DFT results

BePdS2 (P42/mmc) by DFT-HSE06 → average volume per atom 16.5 Å3/atom
Sc3NbH8 (Pm-3m) by DFT-r2SCAN → average volume per atom 8.6 Å3/atom
SrRhAs (P213) by r²SCAN+rVV10 → average volume per atom 22.9 Å3/atom
Tl3CS3Cl (R3m) by r²SCAN+rVV10 → average volume per atom 25.1 Å3/atom
schafarzikite (FeSb2O4) by DFT-r2SCAN → average volume per atom 15.8 Å3/atom [lab value: volume 15.58 Å³/atom (diffraction)]
SnRuSe (Pmn21) by r²SCAN+rVV10 → average volume per atom 19.5 Å3/atom
NaSbSe2 (Pm) by DFT-r2SCAN → average volume per atom 27.3 Å3/atom
CsSnCl3 (P63/mmc) by r²SCAN+rVV10 → average volume per atom 33.2 Å3/atom [lab value: CsSnCl3 (Pm-3m): volume 33.35 Å³/atom (diffraction)]
Cs2PoSe3 (Cm) by r²SCAN+rVV10 → average volume per atom 38.8 Å3/atom
Cs2NaGaP2 (Ibam) by r²SCAN+rVV10 → average volume per atom 28.6 Å3/atom
BaCu2S2 (Pnma) by DFT-r2SCAN → average volume per atom 19.3 Å3/atom [lab value: volume 19.67 Å³/atom (diffraction)]
Na2GeO3 (Ama2) by r²SCAN+rVV10 → average volume per atom 16.7 Å3/atom [lab value: Na2GeO3 (Cmc21): volume 13.83 Å³/atom (diffraction)]
KLaGe4 (P-3m1) by DFT-r2SCAN → average volume per atom 26.1 Å3/atom
NaSbF6 (sodium hexafluoroantimonate) (R-3) by DFT-r2SCAN → average volume per atom 15.2 Å3/atom [lab value: NaSbF6 (Fm-3m): volume 17.13 Å³/atom (diffraction)]
Pd5Bi (P-62m) by DFT-r2SCAN → average volume per atom 16.4 Å3/atom
BaSrPt2 (P-6m2) by DFT-r2SCAN → average volume per atom 29.1 Å3/atom
Bi5CuS8 (C2/m) by r²SCAN+rVV10 → average volume per atom 24.2 Å3/atom
Tl3MoH5TeO9 (P1) by r²SCAN+rVV10 → average volume per atom 14.5 Å3/atom
Rb3AuO (P63/mmc) by r²SCAN+rVV10 → average volume per atom 31.5 Å3/atom [lab value: Rb3AuO (Pm-3m): volume 33.29 Å³/atom (diffraction)]
ScB3C3 (P6322) by r²SCAN+rVV10 → average volume per atom 10.2 Å3/atom
MgCrF6 (R-3) by r²SCAN+U → average volume per atom 12.0 Å3/atom [lab value: volume 12.29 Å³/atom (diffraction)]
CaLu2Po4 (Imma) by r²SCAN+rVV10 → average volume per atom 35.0 Å3/atom
Sn2NBr (C2/c) by optB86b-vdW → average volume per atom 24.5 Å3/atom
Yb2RhCu3 (R-3m) by DFT-r2SCAN → average volume per atom 16.3 Å3/atom
Mg2CuAsS (P3m1) by DFT-r2SCAN → average volume per atom 21.0 Å3/atom
LuAu3 (Pmmn) by r²SCAN+rVV10 → average volume per atom 18.7 Å3/atom
DyCo3B2 (P6/mmm) by DFT-r2SCAN → average volume per atom 10.7 Å3/atom [lab value: volume 11.02 Å³/atom (diffraction)]
RuGa2 (I4/mmm) by r²SCAN+rVV10 → average volume per atom 13.8 Å3/atom
TlGaF4 (C2/c) by DFT-HSE06 → average volume per atom 15.2 Å3/atom
BaGa2Al2 (I4/mmm) by DFT-r2SCAN → average volume per atom 22.4 Å3/atom
PbYCuS3 (Cmcm) by r²SCAN+rVV10 → average volume per atom 21.3 Å3/atom
TaSbO4 (P21/c) by DFT-r2SCAN → average volume per atom 14.4 Å3/atom [lab value: TaSbO4 (Pnna): volume 13.37 Å³/atom (diffraction)]